| Compound | Space group | System | Method | Remark | Result | experiment |
|---|---|---|---|---|---|---|
| MgN2 | I4/mmm | - | r²SCAN | without LO-TO splitting | maximum zone-center phonon frequency (no LO-TO splitting) 1533 cm⁻¹ | - |
| CaCu5-type LaCo5 | P6/mmm | +2% biaxial strain in the (0001) plane | PBE | - | magnetic moment 1.2 μB per atom | unstrained LaCo5 (P6/mmm): saturation moment per atom = 1.21 μB |
| Sc2InN3 | I4/mmm | under uniaxial strain of +1.5% in the [110] direction | r²SCAN | - | mean atomic volume 12 Å³/atom | - |
| wurtzite beryllium selenide | P63mc | - | HSE06 | - | theoretical smallest direct gap 5.056 eV | BeSe (zincblende, F-43m): smallest direct gap = 5.5 eV (direct gap at zone centre) |
| calcite-type vanadium borate | - | spin-unpolarized | PBE | - | lattice parameter a 4.623 angstrom; c 14.61 angstrom; density 4.043 g/cc; average distance from each atom to its closest neighbor 1.517 angstrom | VBO3 (R-3c): a = 4.573, c = 14.32 Å (diffraction) |
| Mn3Co6Ga2Sn | P-3m1 | - | PBEsol | - | mean atomic volume 12 Å³/atom | - |
| Cu2PbSnS5 | P3m1 | - | LDA | - | mean atomic volume 18 Å³/atom | - |
| Pb2SnTiO6 | P4/mmm | - | HSEsol | - | theoretical smallest direct gap 3.044 eV | - |
| MgCoO2 | Pmn21 | - | PBEsol | - | formation energy from the elements -1.6 eV atom⁻¹ | - |
| trigonal Se | P3221 | -2.4% biaxial strain in the (0001) plane | LDA | - | mean atomic volume 22 Å³/atom | unstrained Se (P3121): volume = 27.26 Å³/atom (diffraction) |
| Sn2GeSiO8 | Cmm2 | - | PBEsol | - | lowest zone-center optical phonon frequency (negative if imaginary) 131.6 cm⁻¹ | - |
| Cs4SnTeS3 | Imm2 | 33% unlike-species pairs, Cm ordering | PBEsol | - | formation energy from the elements -1.0 eV atom⁻¹ | - |
| CsTlBrF2 | Imm2 | - | PET-MAD-S 1.6 (machine-learned potential) | - | mean atomic volume 28 Å³/atom | - |
| Pb2Sc2Te5 | Cm | - | SevenNet-l3i5 (machine-learned potential) | - | lowest zone-center optical phonon frequency (negative if imaginary) 23.26 cm⁻¹ | - |
| MgFeNi3Al5 | P3m1 | - | PBE | - | mean atomic volume 14 Å³/atom | - |
| TiWS3Se | P3m1 | - | GFN1-xTB (tight binding) | - | compression modulus 56 GPa | - |